{"compound": "Al₄PSb₃", "space_group": "Cm", "method": "PBE+D3", "atomic volume [A^3/atom]": 27.1}
{"compound": "Ni₂CoSi₆", "space_group": "I4/mmm", "method": "PBEsol", "atomic volume [A^3/atom]": 12.7}
{"compound": "V2TaNbO8", "space_group": "Immm", "method": "PBE", "atomic volume [A^3/atom]": 11.2}
{"compound": "AlInSb2", "space_group": "P-4m2", "method": "r2SCAN", "atomic volume [A^3/atom]": 32.2}
{"compound": "Ti₂SrBaO₆", "space_group": "Fm3̄m", "method": "PBE", "atomic volume [A^3/atom]": 12.7}
{"compound": "B₄Sb₃P", "space_group": "P4̄3m", "method": "PBE", "atomic volume [A^3/atom]": 16.5}
{"compound": "AlBiO₃", "space_group": "I4/mcm", "method": "SevenNet-0 (machine-learned potential)", "atomic volume [A^3/atom]": 11.0}
{"compound": "B2 AlPd", "space_group": "Pm3̄m", "method": "RPBE", "atomic volume [A^3/atom]": 14.9}
{"compound": "Ga₅InAsP₂Sb₃", "space_group": "Cm", "method": "PBE", "atomic volume [A^3/atom]": 26.7}
{"compound": "Co₄YB", "space_group": "P6/mmm", "method": "SevenNet-l3i5 (machine-learned potential)", "atomic volume [A^3/atom]": 12.4, "experiment": "volume 12.54 Å³/atom (diffraction)"}
{"compound": "CuNiCo", "space_group": "P3m1", "method": "PBEsol", "atomic volume [A^3/atom]": 10.7}
{"compound": "Cd₃SeTe₂", "space_group": "Imm2", "method": "PBEsol", "atomic volume [A^3/atom]": 31.8}